Task: estimate the PET-MAD-S 1.6+D3(BJ) (machine-learned potential) result for Hf$_{3}$S$_{4}$Se$_{2}$ (#164) (P$\bar{3}$m1-type order, 33% pairs of dissimilar atoms).
Answer: lowest Γ-point phonon frequency excluding acoustic modes (imaginary reported as negative) 17.25 cm^-1

Q: What does DFT-PBE give for RbLaHf2S6 (P4/mmm)?
A: The E$_{f}$ is -1.67 eV atom⁻¹.

Q: What does DFT-PBEsol give for a sheet of CuF2 (on the lattice of AgF2)?
A: The E$_{vac}$ − E$_{CBM}$ is 6.24 eV.

Task: estimate the PBE+D3(BJ) result for YVN$_{2}$Br$_{2}$ (#160) (1.5 GPa).
Answer: average volume per atom 17.4 Å³/atom

Experiment gives GeTe (Fm-3m) a volume of 26.81 Å³/atom (diffraction).
Task: estimate the DFT (LDA) result for GeTe (Pnma).
Answer: average volume per atom 25.5 Å³/atom

Task: estimate the DFT-HSE06 result for InSbSeTe$_{2}$ (#8) (cell parameters taken from BiSbSeTe$_{2}$) (remark: doubtful: the step to a band edge, which was taken from another method's bands, may not hold here).
Answer: calculated lowest direct bandgap 0.467 eV

Q: What does PET-OMat-S (machine-learned potential) give for ZrVCSn (#156) (remark: without LO-TO splitting)?
A: The highest-frequency Γ mode without LO–TO splitting is 704 cm^-1.

Q: What does SCAN give for MoZr$_{4}$N$_{5}$ (#12) (cell parameters taken from HfZr$_{4}$N$_{5}$)?
A: The average DOS within approximately ±0.2 eV of the Fermi level is 0.429 states/eV per atom.

Q: What does DFT-PBE give for FeNiB (#38)?
A: The E$_{f}$ is -0.25 eV atom⁻¹.

Q: What does DFT-PBE give for MoNbN$_{2}$ (#166)?
A: The average DOS within approximately ±0.2 eV of the Fermi level is 0.674 states/eV per atom and the average band velocity magnitude at E$_{F}$ is 5.394 10⁵ m/s.

Task: estimate the r2SCAN+D3(BJ) result for Ga4S2SeTe (P3m1).
Answer: average volume per atom 24.4 Å³/atom

Task: estimate the AM05 result for PtPdGa2 (P4/mmm).
Answer: average DOS within approximately ±0.2 eV of the Fermi level 0.349 states/eV per atom and average band velocity magnitude at E$_{F}$ 8.302 10⁵ m/s

Task: estimate the vdW-DF result for CuSn$_{2}$Zn$_{3}$O$_{6}$ (#25) (6 GPa).
Answer: calculated band gap 0.00 eV

Q: What does DFT-PBE give for Ti6AlN7 (C2/m) (remark: without LO-TO splitting)?
A: The highest-frequency Γ mode without LO–TO splitting is 587 cm^-1.

Q: What does DFT-PBE give for Sc$_{3}$Mn$_{2}$OsSi$_{3}$ (#38)?
A: The maximum local spin moment is 2.450 Bohr magnetons.

Task: estimate the DFT-PBEsol result for ordered Sn$_{0.5}$Ge$_{0.5}$ (#22) ((100) plane strained biaxially by -2.4%).
Answer: average volume per atom 22.1 Å³/atom